First-principles data

* hexagonal PdCo5 (space group No. 189): r²SCAN maximum magnetic moment on an individual atom 1.98 μ_B, saturation magnetisation μ_0M_s 1.60 T, absolute spin polarisation at the Fermi level 70 %, E(lowest non-FM order) − E(FM) 163.1 meV per magnetic atom
* MoCrB4 (space group R-3m): r²SCAN maximum magnetic moment on an individual atom 0.52 μ_B, saturation magnetisation μ_0M_s 0.00 T, absolute spin polarisation at the Fermi level 0.0 %, E(lowest non-FM order) − E(FM) -7 meV per magnetic atom
* orthorhombic FeCaO3: r²SCAN (remark: the magnetic order is undecided) maximum magnetic moment on an individual atom 3.44 μ_B, saturation magnetisation μ_0M_s 0.00 T, absolute spin polarisation at the Fermi level 0.0 %, E(lowest non-FM order) − E(FM) -2 meV per magnetic atom; vs expt.: ordered moment = 3.5 μB (for Fe, the larger of two Fe moments, in a spiral model, at 15 K, by neutron diffraction, on a powder)
* monoclinic VCr2Li3O6 (space group No. 12): r2SCAN+U maximum magnetic moment on an individual atom 2.41 μ_B, saturation magnetisation μ_0M_s 0.00 T, E(lowest non-FM order) − E(FM) -50 meV per magnetic atom